Calculated properties

AM05 gives Heusler MnFe2Si a volume of 10.5 Å³/atom. Experimentally, it has a volume of 10.92 Å³/atom (diffraction).

HSEsol predicts that green phase CuEr2BaO5 has an electronic permittivity of 4.26.

LAK gives K2Mn(SO4)2·2H2O (space group P-1) a volume of 11.7 Å³/atom. Experiment gives it a volume of 11.94 Å³/atom (diffraction).

HISS predicts that In2Eu3P4 (space group Pnnm) (r2SCAN+rVV10 optimized structure) has a computed least direct gap of 0.59 eV. Measurements on In2Eu3P4 (Pnnm) find a band gap of 0.5 eV (approximate, from ln rho = Eg/2kT fit over 130-300 K, resistivity vs temperature).

DFT-PBEsol gives AlSc2 (space group P6_3/mmc) a volume of 20.7 Å³/atom.

B3LYP gives Ca4GdO10B3 (space group Cm) an elastic constant C33 of 163 GPa, an elastic constant C44 of 33.4 GPa and an elastic constant C66 of 53.2 GPa.

LAK predicts that triclinic WCuO4 (space group P-1) has a spin moment of Cu of 0.72 μB. Experimentally, it has an ordered moment of 0.67 μB (triclinic cuproscheelite, for Cu).

r2SCANh gives NaCl-type LaSe a volume of 28.3 Å³/atom. Experiment gives it a volume of 27.82 Å³/atom (diffraction).

hybrid DFT (HSE06) predicts that AlZr3 (space group Pm-3m) has a lattice constant a of 4.369 Å. As measured, AlZr3 (Pm-3m) has a = 4.37 Å (L1_2).

optB88-vdW predicts that galenobismutite (Bi2PbS4) has a formation energy of -0.50 eV/atom.

optB88-vdW predicts that bismuthinite (Bi2S3) has a bulk modulus of 35 GPa. Experiment gives it a bulk modulus of 36.6 GPa (pressure-volume equation of state).

DFT (r2SCAN) gives B2 MgLa (space group Pm-3m) a formation energy of -0.13 eV/atom. Experimentally, MgLa (Pm-3m) has a formation enthalpy of -0.126 eV/atom (298 K).